Compound  Symmetry  System  Theory  Remark  Result  experimental value
tetragonal sodium thiophosphate  -  -  SCAN  -  atomic volume 20.9 Å^3/atom  volume = 21.44 Å³/atom (300 K, diffraction)
cubic potassium manganese fluoride  -  -  r²SCAN  -  elastic tensor component C33 126 GPa; elastic tensor component C44 25.1 GPa; elastic tensor component C66 25.1 GPa  C44 = 27.27 GPa (perovskite, 293 K, sound velocity)
monoclinic Tl2Te (thallium(I) telluride)  C2/c  -  PET-OMat (a learned potential that was trained on PBE), at its own relaxed structure and not DFT's  -  atomic volume 36.3 Å^3/atom  volume = 32.68 Å³/atom (293 K, diffraction)
Pb2NbO2(SeO3)2Cl  P21  on the r2SCAN structure  PBEsol with ACBN0's U's  -  calculated band gap 2.17 eV  Pb2NbO2(SeO3)2Cl (monoclinic): band gap = 3.67 eV
orthorhombic Ba3Tb2P4S16  Pbcn  -  HSE06  4f levels left out  calculated band gap 3.44 eV  -
monoclinic Fe4Al13  -  -  AM05  -  ΔHf -0.32 eV atom⁻¹  -
orthorhombic PbAlO(BO3)  Pnma  -  PBE0  -  calculated band gap 4.86 eV  -
α-beryllium chloride  Ibam  -  r²SCAN-L  -  unit-cell parameter a 5.314 Å; unit-cell parameter b 9.892 Å; lattice parameter c 5.227 Å  a = 5.285, b = 9.807, c = 5.227 Å (diffraction, on the paper's own axes)